DFT results

Experimentally, LuSF (R-3m) has a volume of 18.72 Å³/atom (diffraction).
Q: What does HSE06 hybrid DFT give for LuSF in #129?
A: The volume per atom is 15 Å^3/atom.